{"formula": "Ge₃PbSi₂", "sg": "C222₁, no. 20", "xc": "PBE", "energy of formation [eV/atom]": 0.15}
{"formula": "MnNi₂", "sg": "P-3m1, no. 164", "xc": "LDA", "energy of formation [eV/atom]": 0.01}
{"formula": "FeLi₂Se₃", "sg": "Cm, no. 8", "xc": "PBEsol", "volume [Å³/atom]": 21.3}
{"formula": "S₈TaW₃", "sg": "Pmm2, no. 25", "xc": "GFN1-xTB (tight binding)", "remark": "without LO-TO splitting", "top optical phonon [cm-1]": 446}
{"formula": "Chevrel-phase LiMo₆Se₈", "xc": "PBEsol", "energy of formation [eV/atom]": -0.63}
{"formula": "GeO₄Zr", "sg": "Pmn2₁, no. 31", "case": "same cell size and shape as HfZrO₄", "xc": "r2SCAN", "mean distance to the nearest neighbour [Å]": 1.994, "mean distance from the Ge site to its 6 nearest neighbours [Å]": 2.016}
{"formula": "AsGa₂In₂P₃", "sg": "R3m, no. 160", "case": "+3% (0001) biaxial strain, out-of-plane dimension fixed", "xc": "GFN1-xTB (tight binding)", "energy relative to the unstrained cell [meV/atom]": 19.30, "mean in-plane stress, positive in tension [GPa]": 3.960}
{"formula": "Ge₃Si₃Sn₄", "sg": "Imm2, no. 44", "case": "uniaxial strain ∥ [001]: +1.5%", "xc": "r2SCAN", "density of states within about 0.2 eV of the Fermi level [states/eV per atom]": 0.054}
{"formula": "ferric bromide", "sg": "R-3, no. 148", "case": "-2.4% isotropic strain within the (0001) plane", "xc": "rVV10", "lowest optical phonon at the zone centre (negative if imaginary) [cm⁻¹]": 47.43}
{"formula": "InGaAlN3", "sg": "Cc", "xc": "PBEsol", "hole mass (harmonic mean over directions) [m_e]": 0.456}
{"formula": "titanium orthosilicate", "sg": "F-43m, no. 216", "xc": "MACE-MPA-0+D3(BJ) (machine-learned potential)", "volume [Å³/atom]": 20.7}
{"formula": "InN₂Sc", "sg": "Pm, no. 6", "xc": "PBEsol", "shortest distance from N to its first shell of neighbours [Å]": 2.212, "longest distance from N to its first shell of neighbours [Å]": 2.339}
{"formula": "ScGa2AlN4", "sg": "P-42m", "xc": "PET-OMat-S (machine-learned potential)", "shear modulus (Hill average) [GPa]": 76.24, "Young's modulus (Hill average) [GPa]": 197.3, "elastic constant C11 [GPa]": 228.1, "elastic constant C12 [GPa]": 128.6, "elastic constant C13 [GPa]": 125.2, "elastic constant C33 [GPa]": 224.0}
{"formula": "Ga2Al3Sb2As3", "sg": "Cm", "xc": "PBE", "mean distance from the Sb site to its 4 nearest neighbours [Å]": 2.662}
{"formula": "Ga₃InN₄", "sg": "P3m1, no. 156", "xc": "PBEsol", "remark": "without LO-TO splitting", "top optical phonon [cm-1]": 705}
{"formula": "Cd₃CoS₄", "sg": "Amm2, no. 38", "xc": "PBEsol", "largest spin moment on one atom [μB]": 2.353}
{"formula": "BaCoOS", "sg": "Cmcm, no. 63", "xc": "PBEsol+U", "calculated band gap [eV]": 1.16, "experiment": "band gap = 1.3 eV (single crystal, 295 K, optical conductivity from reflectance)"}
{"formula": "copper(II) stannate", "sg": "R-3, no. 148", "xc": "r2SCAN", "volume [Å³/atom]": 11.3}
{"formula": "C₂Cr₂TiW", "sg": "P4mm, no. 99", "case": "uniaxial strain ∥ [110]: -0.75%", "xc": "LAK", "density of states within about 0.2 eV of the Fermi level [states/eV per atom]": 0.560}
{"formula": "MoW", "sg": "R-3m, no. 166", "case": "pressure: 6 GPa", "xc": "PBEsol", "volume [Å³/atom]": 15.6}
{"formula": "IrRuSi₄", "sg": "R-3m, no. 166", "case": "-0.5% isotropic strain within the (0001) plane", "xc": "PBE", "lattice constant a [Å]": 4.010, "lattice constant c [Å]": 19.94, "density [g/cm³]": 7.276, "mean distance to the nearest neighbour [Å]": 2.458, "shortest distance from Si to its first shell of neighbours [Å]": 2.452, "longest distance from Si to its first shell of neighbours [Å]": 2.491}
{"formula": "GeHf3O8", "sg": "Pmmm", "xc": "PBE+U", "mean electron mass [m_e]": 0.33}
{"formula": "ZrAsBr", "case": "sheet, -1.2% uniaxial strain in its plane, at right angles to a shortest lattice vector", "xc": "LDA", "mean distance to the nearest neighbour [Å]": 2.648, "height between the outermost atoms [Å]": 3.238, "shortest distance from Zr to its first shell of neighbours [Å]": 2.565, "longest distance from Zr to its first shell of neighbours [Å]": 2.829, "transverse strain in the plane [%]": 0.280}
{"formula": "cinnabar mercuric telluride", "case": "pressure: 0.5 GPa", "xc": "AM05", "calculated band gap [eV]": 0.31, "experiment": "HgTe (zincblende, F-43m) at ambient pressure: band gap = 0.0 eV (298 K, zero-gap, direct)"}